Calculated properties

SrSnS2 (#166) | r2SCAN | average volume per atom 26.5 Å3/atom
Ta3Al4 (#139) | SCAN | density of states within about 0.2 eV of the Fermi energy 0.660 states/eV per atom
NiWP2 (#194) | HSE06 | single-crystal elastic constant C33 359.8 GPa | single-crystal elastic constant C44 158.0 GPa | isotropic Poisson ratio (VRH) 0.259 | isotropic aggregate V_P 6.265 km/s | polycrystalline shear wave velocity 3.574 km/s | elastic-constant Debye temperature T_D 499.9 K
C12H10N2Te2 (#1) | rVV10 (remark: doubtful: the cell isn't fully relaxed; without LO-TO splitting) | top zone-centre optical mode 3033 cm^-1
HfIrCuIn (#216) | PBEsol | average volume per atom 16.4 Å3/atom
RhNi6Au (#123) | PBEsol+DMFT | long-time d-shell moment in the paramagnet (maximum over sites) 0.348 μ_B | maximum short-time (τ = 0) d-shell moment 1.228 μ_B | m*/m_band 2.015
Rh5Ni2 (#139), P = 2 GPa | PBEsol | density of states within about 0.2 eV of the Fermi energy 1.571 states/eV per atom | spin polarisation in the vicinity of the Fermi level -8.70 % | highest spin moment of any atom 0.237 μ_B
Ti2RuSi2 (#127) | PET-OMAD-S (machine-learned potential) | lowest optical-branch frequency at the BZ center (negative for an imaginary mode) 87.57 cm^-1
Co7Cu (Imm2) | MACE-MPA-0 (machine-learned potential) | bulk modulus B 187 GPa
Ta2VO6 (P42/mnm), +3% biaxial strain in the (001) plane | PBEsol (remark: not the ground state) | magnetization M 0.31 Bohr magnetons per atom
In3BP4 (#44), +2.4% (001) biaxial strain | PET-MAD-S 1.6 (machine-learned potential) | strain energy per atom 3.845 meV per atom | mean in-plane stress σ_∥ (positive = tensile) 0.931 GPa
LaAlTeSe (#6), ε = -2.25% along [010], all other strain components zero | PBEsol | strain energy per atom 4.354 meV per atom | applied uniaxial stress (σ > 0 for tension) -2.378 GPa
wurtzite mercuric selenide | Stillinger-Weber (force field) | bulk modulus B 52 GPa; vs measured: HgSe (zinc blende, F-43m): bulk modulus = 51.6 GPa (high-pressure elastic constant measurement)
TiAlO3 (#62) | PBEsol | magnetization M 0.20 Bohr magnetons per atom
Ca3AlO4F (#140) | HSE06 | calculated band gap 6.40 eV
TaTiCo3Cu (#160), uniaxial [0001] strain of +2.4% | PBEsol | average volume per atom 12.4 Å3/atom
Mo3Au (#223) | r2SCAN | formation energy per atom 0.18 eV/atom
Ta4CrW3N4 (I4mm), +3% biaxial strain in the (001) plane | PBEsol | density of states within about 0.4 eV of the Fermi energy 0.347 states/eV per atom | strain energy per atom 44.27 meV per atom | mean in-plane stress σ_∥ (positive = tensile) 18.83 GPa
Ni3Cu3Sn2 (Pmmm) | r2SCAN | bulk modulus B 158 GPa
Pd2AuAgSn4 (P-3m1), +1% uniaxial strain along [0001] | r2SCAN | density of states within about 0.2 eV of the Fermi energy 0.346 states/eV per atom | applied uniaxial stress (σ > 0 for tension) 0.852 GPa
CaAu2 (#191) | HSE06 (remark: doubtful) | ⟨v_F⟩ 10.61 10⁵ m/s
elemental iron (Fe) (#225) | rMS-RPBEl (remark: doubtful) | average volume per atom 12.0 Å3/atom; vs measured: volume = 11.58 Å³/atom (diffraction)
SrLa2Se2F4 (I4/mmm) | PBEsol (remark: doubtful) | mean electronic dielectric constant ε_∞ 5.136 | long-wavelength index of refraction (isotropic average) 2.266
HfPdNiAl (#187) | PBEsol+DMFT | long-time d-shell moment in the paramagnet (maximum over sites) 0.045 μ_B | maximum short-time (τ = 0) d-shell moment 1.014 μ_B | m*/m_band 1.067
In (I4/mmm), +1% uniaxial strain along [001] | TM | density of states within about 0.2 eV of the Fermi energy 0.406 states/eV per atom | ⟨v_F⟩ 16.26 10⁵ m/s
LaIrCoO6 (#149), P = 2 GPa | BLYP | density of states within about 0.2 eV of the Fermi energy 0.463 states/eV per atom | spin polarisation in the vicinity of the Fermi level 10.65 % | highest spin moment of any atom 1.064 μ_B
Li3PSe4 (I-42m) | vdW-DF3-opt1 | single-crystal elastic constant C13 27.35 GPa | single-crystal elastic constant C33 31.30 GPa | single-crystal elastic constant C44 16.08 GPa | isotropic Poisson ratio (VRH) 0.360 | isotropic aggregate V_P 3.527 km/s | polycrystalline shear wave velocity 1.651 km/s
Fe3CoMnNi (#99) | PBEsol | average volume per atom 11.0 Å3/atom
La6Co2Ni (#162) | LDA | density of states within about 0.2 eV of the Fermi energy 1.087 states/eV per atom
Pb2IrBiO6 (#148) | MACE-MPA-0 (machine-learned potential) | average volume per atom 15.0 Å3/atom
Ag4Cd2SiGeS8 (#6), -1% (001) biaxial strain | Hartree-Fock | calculated minimum direct band gap 8.780 eV
NaLaRuH6 (#216) | WC | formation energy per atom -0.54 eV/atom